Computed values

Task: estimate the PET-OMat-S (machine-learned potential) result for Ir3Cu5 (Cmm2) (remark: without LO-TO splitting).
Answer: top optical phonon 231 cm-1

Task: estimate the WC result for RuIr2Co (C2/m).
Answer: calculated band gap 0.00 eV

Task: estimate the MACE-MPA-0 (machine-learned potential) result for Li₃Ag (Fm3̄m) (+1.6% biaxial strain in the (001) plane).
Answer: volume 17.2 Å³/atom

Q: What does PET-OMat-S (machine-learned potential) give for Pt₅RuGe₂Si (Pm) (+2% biaxial strain in the (100) plane, other dimensions held)?
A: The energy relative to the unstrained cell is 13.38 meV/atom and the mean in-plane stress, positive in tension is 6.514 GPa.

Q: What does PBE+D3(BJ) give for WReS2Te2 (P3m1)?
A: The density is 9.469 g/cm³, the mean distance to the nearest neighbour is 2.510 Å, the lattice constant a is 3.286 Å, the lattice constant c is 12.93 Å and the mean distance from the W site to its 6 nearest neighbours is 2.567 Å.

Q: What does MEAM (force field) give for MnFeNi6 (P4/mmm) (+1% biaxial strain in the (001) plane, other dimensions held)?
A: The energy relative to the unstrained cell is 2.723 meV/atom and the mean in-plane stress, positive in tension is 3.778 GPa.

Q: What does DFT (PBEsol) give for WMoCo₆ (P6̄m2) (at 5 GPa)?
A: The change in volume is -1.606 %.

Q: What does DFT (PBE) give for BePdF6 (R-3) (-2.4% biaxial strain in the (0001) plane)?
A: The volume is 10.3 Å³/atom.

Task: estimate the HSE06 hybrid DFT result for a sheet of MoTeSe (remark: doubtful).
Answer: electron affinity 4.80 eV

Q: What does MACE-MPA-0+D3(BJ) (machine-learned potential) give for bismuth selenide (Bi₂Se₃) (Pnma)?
A: The volume is 27.9 Å³/atom.
As measured, it has a volume of 28.11 Å³/atom (diffraction).

Q: What does revPBE give for a 2D sheet of VZrSe₄ (+2.4% biaxial strain in its plane)?
A: The net moment is 0.18 μB/atom.

Task: estimate the DFT-LDA result for ZrGeO4 (P-4m2).
Answer: mean electron mass 0.27 m_e